Computed values

RbAgZrS3 (P21/m) by r2SCAN+rVV10 -> total magnetic moment per atom 0.0 Bohr magnetons per atom
V₃AgO₈ (P2₁/m) by DFT-r2SCAN -> density ρ 4.32 g/cm3, decomposition energy ΔE_d (compound minus competing phases) -9 meV atom⁻¹, E_coh per atom 5.53 eV/atom
V₂TaC (C2/m) by DFT-r2SCAN -> modulus of rigidity 106 GPa, modulus of elasticity 275 GPa
W₃Si₄ (I4/mmm), (103) facet by DFT-r2SCAN -> specific surface energy 2.6 J/m2
TmSeO₃F (P2₁/c) by the Hubbard-I limit (on PBEsol, with multiplets scaled to measurement) -> valence state of the f-block ion (Hubbard-I limit) 3, Hubbard-I excitation energy for fⁿ → fⁿ⁺¹ + valence-band hole 5.5 eV
Bi₂SrO₆ (P3̄1m) by DFT-r2SCAN -> calculated smallest direct gap 2.00 eV
InAl3Sb4 (P-43m) by HSEsol -> static dielectric constant ε_0 12
Sc₄Se₃S₂ (C2/m) by r2SCAN+rVV10 -> total magnetic moment per atom 0.0 Bohr magnetons per atom